Hf$_{4}$CN$_{2}$ in I-4m2, No. 119, -0.8% biaxial strain in the (100) plane; PBEsol; atomic volume: 13.1 Å³/atom
wurtzite GaN in P63mc; HSE06@PBE; computed E$_{g}$: 3.20 eV [lab value: band gap = 3.4 eV (hexagonal)]
HfZrTaS6, sheet; r2SCAN; work function: 5.30 eV
GaB$_{5}$N$_{3}$P$_{3}$ in Amm2, No. 38; LDA; atomic volume: 12.6 Å³/atom
Si$_{5}$Ge$_{3}$ in P-43m, No. 215; r2SCANh; computed E$_{g}$: 1.14 eV
cubic TiB in Fm-3m, on the lattice of TiC; optB88-vdW; electronic DOS in a window of about ±0.2 eV centered on the Fermi energy: 0.515 states/eV per atom; average band velocity magnitude at E$_{F}$: 6.385 10⁵ m/s
rutile-type VF$_{2}$, -0.5% biaxial strain in the (001) plane; PBEsol; total magnetic moment per atom: 1.00 Bohr magnetons per atom
KCoF$_{3}$ in P4/mmm, No. 123, at 3 GPa; PBEsol; electronic DOS in a window of about ±0.4 eV centered on the Fermi energy: 0.678 states/eV per atom; largest on-site spin moment: 2.576 μ_B [lab value: KCoF3 (P4/mmm) at ambient pressure: ordered moment = 3.33 μB (powder, for Co, neutron diffraction)]